Formula & Space group & Case & Functional & Atomic volume [Å3/atom] & lab value \\
\hline
NTa & I4$_1$md, no. 109 & - & r²SCAN & 11 & NTa (P6/mmm): volume = 11.31 Å³/atom (diffraction) \\
trigonal WMo₂ReS₈ & P3m1, #156 & biaxial ε∥ = -2%, (0001) plane & PBE+D3(BJ) & 17 & - \\
ordered HfS$_{0.4}$Se$_{1.6}$ & P$\bar{3}$m1, no. 164 & - & optB88-vdW & 25 & - \\
zinc-blende AlP & F-43m & +1.2% biaxial strain in the (110) plane & PBE & 21 & - \\